First-principles data

Within GGA-PBEsol, tetragonal intermetallic TaWCo₆ (#123) (remark: without LO-TO splitting) is found to have a highest zone-center phonon of 281 cm-1.

monoclinic Ga₄Al₄N₃As₅ (#6) was studied in MACE-MPA-0 (machine-learned potential) (remark: without LO-TO splitting), where its highest zone-center phonon equals 534 cm-1.

CuZn4O5 (I-4m2) was studied in SevenNet-0 (machine-learned potential) (remark: without LO-TO splitting), where its highest zone-center phonon equals 505 cm-1.

In the lab, WSi2 (I4/mmm) shows a highest zone-centre phonon of 450 cm⁻¹ (film, Raman scattering). α-WSi₂ ((001)-plane biaxial strain: -3.6%, cell clamped out of plane) was studied in GGA-PBE (remark: without LO-TO splitting), where its highest zone-center phonon equals 457 cm-1.